Simulation summary

[PBEsol] orthorhombic ordered K0.2Na0.8I (#71): static dielectric constant = 8
[optB88-vdW] rhombohedral PbInTlCaI6 (#146): calculated band gap = 2.6 eV
[PBEsol+DMFT] tetragonal ZnAu2Ti (#123), on the lattice of TiAu2Al: largest lasting moment of a d shell in the paramagnet = 0.581 μB, largest instantaneous moment of a d shell = 1.734 μB, mass enhancement of the quasiparticles = 1.484
[r2SCAN] rhombohedral Hf3Te2Se (#155): elastic constant C44 = 109.0 GPa, Poisson's ratio (Hill average) = 0.261, longitudinal speed of sound in a polycrystal = 4.323 km/s, transverse speed of sound in a polycrystal = 2.458 km/s, elastic Debye temperature = 289.9 K
[PBEsol] cubic TaNaO3: calculated smallest direct gap = 2.972 eV; vs experiment: TaNaO3 (perovskite, Pnma): band gap 4.0 eV (approximate)
[MACE-MPA-0 (machine-learned potential)] cubic AlIrZrMg (#216): lowest optical phonon at the zone centre (negative if imaginary) = 119.1 cm⁻¹
[PBEsol] orthorhombic Sc2S3 (#70), -1.6% uniaxial strain along [001]: calculated smallest direct gap = 0.739 eV; vs experiment: unstrained Sc2S3 (Fddd): band gap 2.53 eV (powder, diffuse reflection spectroscopy)
[rVV10] rhombohedral PbSrCl6 (#166): formation energy = -1.4 eV per atom
[PBEsol+DMFT] orthorhombic Co2La2Mg (#65): largest lasting moment of a d shell in the paramagnet = 0.384 μB, largest instantaneous moment of a d shell = 1.478 μB, mass enhancement of the quasiparticles = 1.444
[evGW@r2SCAN] Sr4CaTe5 (R-3m), on the lattice of Ba4CaTe5: calculated smallest direct gap = 3.675 eV
[MACE-MPA-0 (machine-learned potential)] monoclinic Sn2SrRb2Se4 (#12): lowest optical phonon at the zone centre (negative if imaginary) = 27.93 cm⁻¹
[HSE06] TiNbPd8 (P4/m): volume = 15 Å³ per atom
[r2SCAN] hexagonal AlCoMg2 (#194): elastic constant C33 = 87.08 GPa, elastic constant C44 = 51.57 GPa, Poisson's ratio (Hill average) = 0.288, longitudinal speed of sound in a polycrystal = 6.159 km/s, transverse speed of sound in a polycrystal = 3.361 km/s, elastic Debye temperature = 438.2 K
[MACE-MPA-0 (machine-learned potential)] hexagonal PdCoS2 (#187): elastic constant C44 = 1.64 GPa, Poisson's ratio (Hill average) = 0.438, longitudinal speed of sound in a polycrystal = 4.518 km/s, transverse speed of sound in a polycrystal = 1.496 km/s, elastic Debye temperature = 204.7 K
[PBEsol] SnPt3Te8 (P2/m), -3% biaxial strain in the (010) plane (remark: doubtful: it relaxed to a cell whose proportions differ from the given one's by over 8%): density of states within about 0.4 eV of the Fermi level = 0.377 states/eV per atom, energy relative to the unstrained cell = 18.02 meV/atom, mean in-plane stress, positive in tension = -4.041 GPa
[optPBE-vdW] triclinic C6H3I2NSe3 (#2): calculated band gap = 0.4 eV
[PET-OMat-S (machine-learned potential)] trigonal Al10WTa (#149): shear modulus (Hill average) = 89.93 GPa, Young's modulus (Hill average) = 212.8 GPa, elastic constant C11 = 211.7 GPa, elastic constant C12 = 46.36 GPa, elastic constant C13 = 64.40 GPa, elastic constant C33 = 238.7 GPa
[r2SCAN+D3(BJ)] C2H8N4O3 (P21/c), at 2 GPa: lowest optical phonon at the zone centre (negative if imaginary) = 59.47 cm⁻¹
[GW (G0W0@HSE06)] CdAuF5 (P-1): calculated band gap = 6.7 eV
[PBEsol+DMFT] tetragonal Ga5CuRu4 (#123): largest lasting moment of a d shell in the paramagnet = 0.158 μB, largest instantaneous moment of a d shell = 1.461 μB, mass enhancement of the quasiparticles = 1.190
[MACE-MPA-0 (machine-learned potential)] hexagonal GaFe6Ge2 (#189): volume = 13 Å³ per atom
[r2SCAN] V2Ir3Zn (P4/mmm): lattice constant a = 2.811 Å, lattice constant c = 10.44 Å, density = 14.97 g/cm³, mean distance to the nearest neighbour = 2.605 Å
[MS0] rhombohedral Mo3TaO8 (#148): calculated band gap = 0.0 eV
[r2SCAN] tetragonal Co2GdGe2 (#139), +3% shear strain between [001] and [100] (remark: doubtful): calculated band gap = 0.0 eV